DFT results

crystal, space group, system, method, remark, result, experimental value
wolframite indium niobate, -, -, HSE06 hybrid DFT, -, ΔHf -2.3 eV/atom, -
Ga2B2AsBi3, C2, -, r2SCAN meta-GGA, -, density of states within about 0.4 eV of the Fermi energy 0.037 states/eV per atom; maximum phonon frequency at Γ (simulation cell) 542.5 1/cm; ΔE_mix vs. I-42m Ga4AsBi3 and I-42m B4AsBi3 64.73 meV atom⁻¹, -
K2Pb2S3, C2/m, -, HSE06 hybrid DFT, -, computed energy gap 1.9 eV, -
ZnS (zinc sulfide), P3m1, +1.8% shear strain between [0001] and [1-100], MACE-MPA-0 (machine-learned potential), -, strain energy 0.538 meV atom⁻¹; σ_shear 0.474 GPa, -
VTeSe, P2/m, -, r²SCAN+D3(BJ), -, total magnetic moment per atom 0.4 μ_B/atom, -
Co2B, I4/mcm, -0.8% biaxial strain in the (001) plane, DFT (PBEsol), -, density of states within about 0.2 eV of the Fermi energy 0.995 states/eV per atom; spin polarisation near the Fermi level -48.53 %; max. atomic spin moment ms 0.958 Bohr magnetons; strain energy 1.522 meV atom⁻¹; direction-averaged in-plane stress σip (positive for tension) -4.015 GPa, "unstrained Co2B (I4/mcm): ordered moment 0.764 μB (for Co, saturation magnetization)"
VB2, R-3m, "+1.6% uniaxial strain along [0001], other dimensions held", HSE06 hybrid DFT, without LO-TO splitting, ω_max(Γ) 994 1/cm, -
Zr6Al3CN2, C2/m, -, r²SCAN+D3(BJ), -, density of states within about 0.4 eV of the Fermi energy 0.333 states/eV per atom, -
CuAg3Si2Se6, P1, at 0.5 GPa, HSE06 hybrid DFT, -, unit-cell edge length a 6.588 Å; lattice constant b 7.019 Å; lattice parameter c 7.041 Å; density ρ 5.343 g/cm³; ⟨dNN⟩ 2.362 Å; shortest bond length from Se to its first coordination sphere 2.219 Å, -
loellingite iron diarsenide, -, at 8 GPa, r2SCAN meta-GGA, without LO-TO splitting, ω_max(Γ) 368 1/cm, -
SrHN, Cmcm, -, DFT (PBEsol), -, atomic volume 15 Å³ per atom, -
Cu3TaS2Te2, Cmm2, at 4 GPa, r2SCAN meta-GGA, -, d_max from S to its first coordination shell 2.318 Å; volume change -8.155 %, -
BaSr3O4, Pm-3m, -1% biaxial strain in the (001) plane, rigid-ion Morse (force field), -, softest optical mode frequency at q = 0 (negative if unstable) 75.45 1/cm, -
Ti4MoWAl6, C2/m, "+1.6% uniaxial strain along [010], other dimensions held", EAM (force field), without LO-TO splitting, ω_max(Γ) 285 1/cm, -
Cd2AsI, I-42d, -, r2SCAN meta-GGA, -, atomic volume 34 Å³ per atom, -
CsNaCdSnS4, I-4, -, DFT (PBEsol), -, K0 28 GPa, -
Ba2AgAs, R3m, -, PET-OMat-S (machine-learned potential), -, ΔHf -0.7 eV/atom, -
WSn2, I4/mcm, -, HSEsol+SOC, -, atomic volume 20 Å³ per atom, -
YNi2P2, P-3m1, -, DFT (PBEsol), -, room-temperature resistivity 17 micro-ohm cm, -
LaRuRhAs2, I-4m2, -, r2SCAN meta-GGA, -, ΔHf -0.9 eV/atom, -
MoWO6, Pma2, -, HISS, doubtful: the cell and its end members may not have kept one structure, ΔE_mix vs. Pbcm WO3 and Pbcm MoO3 4.697 meV atom⁻¹, -
MgPd5, Cmmm, +2.4% biaxial strain in the (001) plane, DFT-LDA, -, density of states within about 0.2 eV of the Fermi energy 1.023 states/eV per atom; strain energy 7.538 meV atom⁻¹; direction-averaged in-plane stress σip (positive for tension) 3.188 GPa, -
TiNbMoGe, P4mm, -, DFT (PBEsol), -, ΔHf -0.4 eV/atom, -
LaOsSi3, I4mm, -, DFT (PBEsol), -, atomic volume 18 Å³ per atom, -
ZnHgSeTe, P3m1, -1.5% biaxial strain in the (001) plane, DFT (PBEsol), without LO-TO splitting, ω_max(Γ) 215 1/cm, -
La2Pd2SnAs, P-6m2, on the lattice of La2Pd2GeAs, rev-vdW-DF2, -, density of states within about 0.2 eV of the Fermi energy 0.493 states/eV per atom, -
Mo4Rh3Pt, Fmm2, -, SevenNet-l3i5 (machine-learned potential), -, ΔHf -0.3 eV/atom, -
Ta2TiMoP4, P3m1, -, DFT (PBEsol), -, elastic stiffness c33 407.5 GPa; elastic stiffness c44 192.5 GPa; ν (Hill average) 0.241; aggregate compressional wave velocity VP 6.465 km/s; transverse acoustic velocity vT in polycrystalline form 3.776 km/s; Debye temperature ΘD from the average sound velocity 505.8 K, -
ZrSiC2, P6_3mc, -2.25% biaxial strain in the (0001) plane, PET-OMat-S (machine-learned potential), -, atomic volume 13 Å³ per atom, -
Hf2GeN, P63/mmc, -, HSE06 hybrid DFT, -, elastic stiffness c33 308.6 GPa; elastic stiffness c44 136.9 GPa; ν (Hill average) 0.278; aggregate compressional wave velocity VP 5.042 km/s; transverse acoustic velocity vT in polycrystalline form 2.795 km/s; Debye temperature ΘD from the average sound velocity 374.5 K, -
ordered Ba0.5Ca0.5Se, R-3m, -, r²SCAN-L, -, atomic volume 31 Å³ per atom, -
ordered Sr0.5Ca1.5SnO4, Pm, -, r²SCAN+rVV10, -, computed energy gap 3.4 eV, -